First-principles data

## anticotunnite Li2O, at 4 GPa
HSE06 results
computed band gap: 8.0 eV
lab value: Li2O (Fm-3m) at ambient pressure: band gap = 8.0 eV (single crystal)

## TiNiAl6 (space group C2), -0.8% uniaxial strain along [100]
HSEsol results
computed band gap: 0.0 eV

## Ti2CrN (space group P6_3/mmc)
HSE06 results
computed band gap: 0.0 eV

## C2H3As (space group Cmc2_1)
r²SCAN+D3(BJ) results
computed band gap: 3.1 eV

## MnNi2Al (space group Cmmm), on the lattice of MnPt2Al
HSE06 results
computed band gap: 0.0 eV

## Cu7Sn3 (space group C2/m), -1.5% uniaxial strain along [001]
HSE06 results
computed band gap: 0.0 eV

## Ta2MoMn (space group Fm-3m)
HSE06 results
computed band gap: 0.0 eV

## SiHBr3 (space group P6_3)
r²SCAN results
computed band gap: 5.3 eV

## Cs2LiCrBr6 (space group P-3m1), spins up-up-down
GW (G0W0 from r²SCAN) results
computed band gap: 4.4 eV

## Ag3Cd2AsO6 (space group C2/m), +3.6% shear strain between [010] and [100]
HSE06 results
computed band gap: 1.4 eV

## VWRu2Ni4Si10 (space group C2)
HSE06 results
computed band gap: 0.0 eV

## CdZn2HgSe3Te (space group Cm), Cm order with 67% unlike pairs
SCAN0 results
computed band gap: 1.9 eV

## BaLaCuS2Se (space group Cmcm), -1.5% biaxial strain in the (100) plane
GGA-PBEsol results
computed band gap: 1.2 eV

## InGa3Al2N6 (space group C222), -3% biaxial strain in the (001) plane
HSE06 results
computed band gap: 3.1 eV

## Cu2CoAl3 (space group P4/mmm)
SCAN results
computed band gap: 0.0 eV

## CH7P7O4 (space group Pc)
rVV10 results
computed band gap: 1.2 eV

## AgAlFBr3 (space group P1)
DD-r²SCANH results
computed band gap: 5.9 eV

## Ag4Au5Pd (space group P2/m)
HSE06 results
computed band gap: 0.0 eV

## SOI2 (space group P21/m)
RS-DDH results
computed band gap: 2.1 eV

## B3 BeS, +1% biaxial strain in the (001) plane
LDA (VWN) results
computed band gap: 2.8 eV
lab value: unstrained BeS (F-43m): band gap = 5.5 eV

## Sr2FeTaO6 (space group Fm-3m)
SCAN results
computed band gap: 0.9 eV
lab value: Sr2FeTaO6 (alloy, Pnma): band gap = 2.08 eV (nanostructure, diffuse reflectance)

## CaMgLa2O5 (space group Immm)
GGA-PBEsol results
computed band gap: 2.7 eV

## Zr6O2N (space group P-31m), on the lattice of Zr6C2N
GGA-PBEsol results
computed band gap: 0.0 eV

## Pb5Ge6C (space group P3m1), on the lattice of Sn5Ge6C
HSE06 results
computed band gap: 0.0 eV

## Nb2Ir3Ru3 (space group P-3m1)
HSE12s+SOC results
computed band gap: 0.0 eV

## Ba2MgS2Br2 (space group I4/mmm), +3.6% biaxial strain in the (001) plane, other dimensions held
HSE06 results
computed band gap: 3.6 eV

## C2Cl6Se (space group P2_1/m), at 3 GPa
r²SCAN+D3(BJ) results
computed band gap: 1.6 eV

## Al2PSb (space group P3m1)
HSE12s results
computed band gap: 0.9 eV

## TlGaTe2 (space group Ama2), on the lattice of CsGaTe2
r²SCAN results
computed band gap: 1.0 eV
lab value: unstrained TlGaTe2 (I4/mcm): band gap = 0.84 eV (thermal gap from electrical transport)

## NbO (space group P4/nmm), on the lattice of VO
HSE06 results
computed band gap: 0.0 eV
lab value: unstrained NbO (Pm-3m): band gap = 0 eV (a metal, no gap)

## HfZrS3Te (space group P3m1)
rev-vdW-DF2 results
computed band gap: 0.0 eV

## Na2LiNiH6 (space group Fm-3m), at 9 GPa
GGA-PBEsol results
computed band gap: 0.0 eV